DFT results

compound  space group  method  V/N [Å³ per atom]  observed
PbFCl-type ClFSr  -  HSEsol  19.1  volume 19.74 Å³/atom (diffraction)
AlB2-type B2Ho  -  PET-OMat (a learned potential that was trained on PBE), at its own relaxed structure and not DFT's  11.9  volume 11.85 Å³/atom (diffraction)
B19 PtTi  -  r2SCAN+rVV10  15.3  PtTi (Pm-3m): volume 16.26 Å³/atom (diffraction)
strontianite (SrCO3)  Pnma  revPBE  14.0  volume 12.76 Å³/atom (diffraction)
Al3CeNi2  P6/mmm  B3LYP  17.0  -
MoI2  Cmce  r2SCAN+U+rVV10  35.2  volume 34.64 Å³/atom (diffraction)
cubanite (CuFe2S3)  Pnma  LAK  19.7  volume 18.58 Å³/atom (diffraction)
A15 AlNb3  -  r2SCAN+D3  17.1  -
BiClCu3O8Se2 francisite  -  HSEsol  14.5  volume 14.73 Å³/atom (diffraction)
filled skutterudite LaP12Ru4  -  HSE06+D3  14.7  -
wurtzite-derived N2SiZn  -  vdW-DF3-opt2  10.4  -
skutterudite LaOs4Sb12  -  r2SCAN+rVV10  23.9  -
CoSb3  Im-3  BLYP  25.4  volume 23.05 Å³/atom (diffraction)
chalcopyrite As2CdSn  -  r2SCANh  28.1  -
CsB3O5  P212121  revPBE+D3  14.0  volume 13.35 Å³/atom (diffraction)
orthorhombic AlO3Y  -  r2SCAN+D3  10.1  AlO3Y (P63/mmc): volume 12.34 Å³/atom (diffraction)